## cubic strontium titanium trioxide [Pm-3m, #221], at 4 GPa
DFT (PBEsol) results
average high-frequency dielectric constant: 6.344
expt.: SrTiO3 (cubic perovskite, Pm-3m) at ambient pressure: electronic permittivity 5.1 (single crystal, ellipsometry)

## wurtzite aluminium antimonide, -2.25% biaxial strain in the (10-10) plane, other dimensions held
DFT (PBEsol) results
remark: doubtful
average high-frequency dielectric constant: 11.44
expt.: unstrained AlSb (F-43m): electronic permittivity 10 (300 K)

## Al6P5N [P31m, #157], +2.4% biaxial strain in the (0001) plane
DFT (PBE) results
average high-frequency dielectric constant: 8.349
directionally averaged long-wavelength refractive index: 2.889

## TaInC2 [P63mc, #186], on the lattice of InVC2
DFT (PBEsol) results
remark: doubtful
average high-frequency dielectric constant: 13.15
directionally averaged long-wavelength refractive index: 3.627

## 4H-ZnS [P63mc], started as P63mc
DFT (PBEsol) results
average high-frequency dielectric constant: 6.056
directionally averaged long-wavelength refractive index: 2.461
extraordinary minus ordinary refractive index: 0.010
expt.: ZnS (phase not stated): electronic permittivity 5.14 (298 K), refractive index 2.37 (bulk value); ZnS (wurtzite, P63mc): size of the birefringence 0.02

## zinc-blende CdTe [F-43m], -0.5% uniaxial strain along [111]
DFT (PBEsol) results
remark: doubtful
average high-frequency dielectric constant: 9.499
directionally averaged long-wavelength refractive index: 3.082
expt.: unstrained CdTe (F-43m): electronic permittivity 7.1, refractive index 2.6 (at 10000 nm)

## CuAu-type In0.5Ga0.5P, +2% biaxial strain in the (001) plane
DFT (PBE) results
remark: doubtful
average high-frequency dielectric constant: 12.34

## ordered Ga0.25Al0.75N [P-43m, #215]
DFT-LDA results
average high-frequency dielectric constant: 4.865
directionally averaged long-wavelength refractive index: 2.206
extraordinary minus ordinary refractive index: 0.000

## rock salt lithium iodide, at 3 GPa
DFT (PBE) results
average high-frequency dielectric constant: 4.464
directionally averaged long-wavelength refractive index: 2.113
extraordinary minus ordinary refractive index: 0.000
expt.: LiI (Fm-3m) at ambient pressure: electronic permittivity 3.8, refractive index 1.96 (at 470 nm, Eu-activated)

## HgNa4As2 [R-3m, #166]
r2SCAN meta-GGA results
remark: doubtful
average high-frequency dielectric constant: 5.844
directionally averaged long-wavelength refractive index: 2.417

## O3-NaCoO2 [R-3m]
DFT (PBE) results
remark: doubtful
average high-frequency dielectric constant: 7.809

## TiCaO2S [P4/mmm, #123]
DFT (PBE) results
remark: doubtful
average high-frequency dielectric constant: 8.367
directionally averaged long-wavelength refractive index: 2.893